At the r2SCAN level, tetragonal cadmium zinc chromium nitride (CdZn2CrN4) (I-4) shows an atomic volume of 12 Å³ per atom.
According to r2SCAN, tetragonal silver copper iron selenide (AgCuFe2Se4) (I-4) has an atomic volume of 22 Å³ per atom.
When FePO4 (P3121) is measured, the volume is 13.94 Å³/atom (diffraction). At the r2SCAN+U level, FePO4 (I41/amd) shows an atomic volume of 10 Å³ per atom.
At the r2SCAN+rVV10 level, tetragonal Be4P2Te (I-4m2) shows an atomic volume of 16 Å³ per atom.